Simulation summary

crystal & symmetry & system & theory & result & lab value \\
\hline
C1 Ca1 F1 K1 O3 & P$\bar{6}$m2 & - & r2SCAN meta-GGA & lattice constant a 5.086 Å; lattice constant c 4.468 Å & a = 5.097, c = 4.455 Å \\
MgLaGa & P31m & Sn substituting for Mg, 1 in 9 & r2SCAN meta-GGA & lattice constant a 7.611 Å; lattice constant c 4.613 Å; mean distance from the doped site to its 12 nearest neighbours 3.304 Å; change in volume per atom 0.108 % & - \\
HfTiN & Pmn21 & - & DFT (PBEsol) & lattice constant a 3.118 Å; lattice constant b 5.143 Å; lattice constant c 5.070 Å; density 9.818 g/cm³; mean distance to the nearest neighbour 2.123 Å; shortest distance between two atoms 2.085 Å & - \\
ordered IrGe$_{0.5}$Si$_{0.5}$ & Pmm2 & - & DFT (PBE) & lattice constant a 2.920 Å; lattice constant b 3.802 Å; lattice constant c 5.228 Å; density 13.88 g/cm³; mean distance to the nearest neighbour 2.506 Å; mean distance from Ir to its 10 nearest neighbours 2.731 Å & - \\